rhombohedral vanadium monoxide [R-3, #148] by DFT-r2SCAN -> volume 10.1 Å³ per atom [experiment: VO (Fm-3m): volume 8.74 Å³/atom (diffraction)]
FeAlF5 [Cmcm] by r²SCAN+U -> volume 11.7 Å³ per atom [experiment: FeAlF5 (Immm): volume 11.71 Å³/atom (diffraction)]
monoclinic bismuth aluminum selenide (BiAlSe2) [C2/c, #15] by r²SCAN+rVV10 -> volume 24.9 Å³ per atom
rhombohedral magnesium palladium antimonide (Mg5Pd5Sb) [R3m, #160] by r²SCAN+rVV10 -> volume 16.6 Å³ per atom
rhombohedral C1 N7 Nb2 Ti6 [R-3m, #166] by DFT-r2SCAN -> volume 9.9 Å³ per atom
trigonal Sb2 Se1 Te2 [P-3m1, #164] by r²SCAN+rVV10 -> volume 31.5 Å³ per atom [experiment: Sb2 Se1 Te2 (R-3m): volume 30.32 Å³/atom (302 K, diffraction)]
Sr2Ni5Ge3 [R-3m] by DFT-r2SCAN -> volume 17.6 Å³ per atom
Bi4PdTe3 [R3m] by r²SCAN+rVV10 -> volume 31.1 Å³ per atom
orthorhombic molybdenum ruthenium boride (MoRuB) [Pmma, #51] by DFT-r2SCAN -> volume 11.5 Å³ per atom
monoclinic W-Mo-Re compound WMo3Re4 [C2, #5] by DFT-r2SCAN -> volume 15.3 Å³ per atom
CaN2 [I4/mmm] by DFT-r2SCAN -> volume 12.9 Å³ per atom
monoclinic As2 Ge3 Hg1 Si4 [C2, #5] by r²SCAN+rVV10 -> volume 22.2 Å³ per atom
cubic magnesium cobalt sulfide [Fd-3m, #227] by DFT-r2SCAN -> volume 16.6 Å³ per atom
orthorhombic B3 C3 Y1 [Pmma, #51] by DFT-r2SCAN -> volume 10.7 Å³ per atom
orthorhombic calcium vanadium oxide (CaV2O4) [Fddd, #70] by r²SCAN+U -> volume 12.0 Å³ per atom [experiment: CaV2O4 (Pnma): volume 10.54 Å³/atom (diffraction)]
hexagonal hafnium tin sulfide (HfSnS2) [P63/mmc, #194] by r²SCAN+rVV10 -> volume 22.8 Å³ per atom